First-principles data

| crystal | symmetry | case | method | result | observed |
|---|---|---|---|---|---|
| MnGa4 | Im-3m | - | HSEsol | Mn spin moment 2.63 Bohr magnetons | ordered moment 0.8 μB (for Mn, at 1.5 K, by neutron powder diffraction, on a polycrystal) |
| CaB4O7 | P21/c | - | PBEsol | cell length a 7.829 Å; lattice parameter c 14.395 Å; lattice parameter β 121.22 ° | - |
| chalcopyrite ZnSiP2 | - | - | rev-vdW-DF2 | heat of formation -0.33 eV/atom | formation enthalpy -123.9 kJ/mol, or -0.321 eV/atom |
| rock-salt VO | Fm-3m | geometry: r2SCAN+U | B3LYP | calculated energy gap 3.50 eV | - |
| FeAl2O4 spinel | - | - | rev-vdW-DF2 | cell length a 8.171 Å | a = 8.14 Å (spinel) |
| tetragonal zircon BiVO4 | - | - | r2SCAN+rVV10 | shear modulus (isotropic average) 37.4 GPa; Young's modulus (isotropic average) 102 GPa; effective isotropic Poisson ratio 0.369; C11 218 GPa; C12 48.3 GPa; C13 93.5 GPa | - |
| CaV2O6 | C2/m | - | vdW-DF-cx | cell length a 9.968 Å; lattice parameter b 3.637 Å; lattice parameter c 7.126 Å; lattice parameter β 104.28 ° | a = 10.049, b = 3.671, c = 7.033 Å (powder XRD, on the paper's own axes) |
| zinc-blende BSb | - | - | HSE06+D3 | V/N 17.2 Å3/atom | - |
| Sr3Cu2Sc2O5S2 | I4/mmm | - | BEEF-vdW | V/N 15.9 Å3/atom | volume 15.42 Å³/atom (diffraction) |
| trigonal LiNbO3 | - | - | r²SCAN | V/N 10.6 Å3/atom | volume 10.55 Å³/atom (diffraction) |
| CuCd(SeO3)2 | P21/c | - | vdW-DF2 | heat of formation -0.95 eV/atom | - |
| tetragonal Mn2Sb | P4/nmm | - | BEEF-vdW | Mn spin moment 3.76 Bohr magnetons | ordered moment 2.13 μB (single crystal, for Mn, single-crystal neutron diffraction extrapolated to 0 K) |
| chalcopyrite CuFeS2 | - | - | BEEF-vdW | vL 4.99 km/s; vT 2.42 km/s; characteristic Debye temperature Θ 304 K | longitudinal speed of sound 4.72 km/s (tetragonal chalcopyrite, ceramic, 300 K, ultrasonic 5 MHz transducer), transverse speed of sound 2.536 km/s (tetragonal chalcopyrite, ceramic, 300 K, ultrasonic 5 MHz transducer), Debye temperature 319 K (tetragonal chalcopyrite, ceramic, 300 K, from elastic constants, derived from ultrasonic sound velocities) |
| La2O2(SO4) | C2/c | - | HSE06+D3 | calculated minimum vertical gap between the valence and conduction bands 7.08 eV | band gap 5.3 eV (monoclinic) |
| L21 Mn2VGa | - | - | revPBE+D3 | cell length a 5.734 Å | a = 6.095 Å (diffraction) |
| alpha-CsCl | - | - | r2SCAN+D3 | ε_inf 2.74 | electronic permittivity 2.6 (table mostly at 300 K) |